First-principles data

When the Fe-Ni-Al compound FeNi5Al6 (Cmmm) is calculated with DFT (r2SCAN), the log moment slope with log volume is 1.61 and the hydrostatic bulk modulus is 170 GPa. We ran r2SCAN+rVV10 on the cesium zirconium telluride Cs2ZrTe3 (Cmcm) and found that its quadrupole coupling size (Zr) is 14.8 MHz and its highest NQR line (Zr) is 4.04 MHz. In the lab, CdSe (P63mc) shows a refractive index of 2.46 (single crystal, at 2360 nm, in the basal plane, 293 K) and a refractive index of 2.4685 (at 4000 nm, along c, minimum deviation in a prism). We ran r2SCAN+rVV10 shifted to the HSE06 gap on cadmium(II) selenide (I4/m) and found that its refractive index at 589 nm (across c) is 2.69 and its refractive index at 589 nm (along c) is 2.53. When the 119Sn Mössbauer resonance in Rb2Sn2SeS2 (C2/m) is calculated with r2SCAN+rVV10, the isomer shift against CaSnO3 or SnO2 (Sn) is 2.97 mm/s, the quadrupole splitting (Sn) is 0.66 mm/s, the field gradient Vzz (Sn) is -7.71 ×10²¹ V/m² and the field gradient's asymmetry (Sn) is 0.43. We ran DFT (r2SCAN) on the Ca-Ag-Sn compound CaAg2Sn2 (I4/mmm) and found that its interband ε2 (3 eV) is 10 and its interband ε2 (5 eV) is 5.7. When the Y-Pt-In compound Y2Pt2In (P4/mbm) is calculated with DFT (r2SCAN), the unscreened plasma energy of free electrons is 4.38 eV, the least unscreened plasma energy over polarisations is 4.25 eV, the lowest plasmon is 12.95 eV, the plasmonic quality −ε1/ε2 at 633 nm is 0.03, the sunlight absorbed by an opaque piece is 40 % and the daylight through a 10 nm film is 28 %. When the francium iron telluride Fr2FeTe2 (Ibam) is calculated with r2SCAN+rVV10, the mean field temperature is 721 K, the Curie Weiss temperature is 721 K and the magnon bandwidth is 140 meV. We ran r2SCAN+rVV10 on C9H11BrN2O3 (P-1) and found that its distance to the next valence band is 0.39 eV. We ran DFT (r2SCAN) on the zirconium aluminum antimonide Zr2AlSb3 (P-4m2) and found that its mean Bader basin volume (Zr) is 15.8 Å³, its mean Bader basin volume (Al) is 15.0 Å³ and its mean Bader basin volume (Sb) is 29.9 Å³. As measured, BaTiO3 (P4mm) has a smallest direct gap of 3.13 eV (tetragonal, single crystal, 298 K, from k^2 extrapolation, optical absorption edge) and a band gap of 3.2 eV (tetragonal). When tetragonal BaTiO3 (P4mm) is calculated with hybrid DFT (HSE06), the calculated least direct gap is 3.77 eV and the calculated band gap with spin-orbit coupling is 3.31 eV. We ran r2SCAN+U on nickel(II) chromate (C2/m) and found that its nearest neighbours (Cr–O) is 1.61 Å and its nearest neighbours (Ni–O) is 1.98 Å. We ran DFT (r2SCAN) on the cesium potassium plutonium oxide Cs2KPu3O12 (R-3m) and found that its electron density of states mass is 3.2 m_e, its effective density of conduction states at 300 K is 1.4e+20 per cm³, its distance to the next conduction band of its spin is 0.22 eV, its distance to the conduction bottom of the other spin is 0.05 eV, its hole mass is 7.5 m_e and its hole density of states mass is 4.3 m_e. When the sodium gadolinium bromide Na3GdBr6 (P21/c) is calculated with hybrid DFT (HSE06), the calculated band gap is 5.28 eV. We ran r2SCAN+rVV10 on CaY2Te4 (Imma) and found that its distance to the next valence band is 0.01 eV. We ran DFT (r2SCAN) on K2Zr2O5 (Pnna) and found that its mean Bader basin volume (K) is 18.8 Å³, its mean Bader basin volume (Zr) is 10.4 Å³ and its mean Bader basin volume (O) is 15.9 Å³. When the La-Ag-Zn-Al compound La2Ag4Zn3Al (P-4m2) is calculated with DFT (r2SCAN), the width of hyperbolic range is 0.00 eV and the mean interband ε2 from 800 to 2500 nm is 44. We ran DFT (r2SCAN) on the Ta-Ag-Zn compound Ta2AgZn (Cmm2) and found that its nearest neighbours (Ag–Zn) is 2.72 Å, its nearest neighbours (Ta–Zn) is 2.77 Å and its nearest neighbours (Ta–Ta) is 2.80 Å. We ran DFT (r2SCAN) on the Pd-Pt-Au compound PdPtAu6 (P4/mmm) and found that its resistivity times mean free path along worst axis is 10.9 ×10⁻¹⁶ Ω m². We ran DFT (r2SCAN) on Fe6IrPt5 (Immm) and found that its states at the Fermi level is 0.36 per eV per atom. We ran DFT (r2SCAN) on the sodium magnesium hafnium oxide Na2MgHfO4 (P2/m) and found that its hole mass (along a) is 1.0 m_e, its hole mass (along b) is 5.9 m_e and its hole mass (normal to the ab plane) is 13 m_e. When the sodium lithium tungsten chloride NaLiWCl6 (P-31c) is calculated with hybrid DFT (HSE06), the sizes of the largest moments within atomic spheres (W) is 1.24 μB. When the sodium manganese plutonium oxide Na3Mn2PuO6 (C2/m) is calculated with r2SCAN+U, the energy above hull is 52 meV/atom and the density is 5.83 g/cm³. We ran DFT (r2SCAN) on the Hf-Ni-Ga compound HfNiGa2 (Cmcm) and found that its states at the Fermi level per eV per atom of its element (Hf 5d) is 0.80, its states at the Fermi level per eV per atom of its element (Ni 3d) is 0.52, its states at the Fermi level per eV per atom of its element (Ga 4s) is 0.032 and its states at the Fermi level per eV per atom of its element (Ga 4p) is 0.17. When CoRh5Ga6 (Immm) is calculated with DFT (r2SCAN), the electrons per atom (filled shells, Ga 4p) is 2.1 and the band centre from the Fermi level (filled shells, Ga 4p) is -4.83 eV.